tetragonal SmOF by r2SCAN (remark: 4f moments left out) → magnetic moment 0.00 μB/atom
cubic CuCa in Pm-3m by LDA → magnetic moment 0.00 μB/atom
Mn3As2 in Ibam by r²SCAN+rVV10 → magnetic moment 0.00 μB/atom [measured: Mn3As2 (C2/m): saturation moment per atom 0.1938 μB (magnetometry)]
KLi6BiO6 in R-3m by HSE06 → magnetic moment 0.00 μB/atom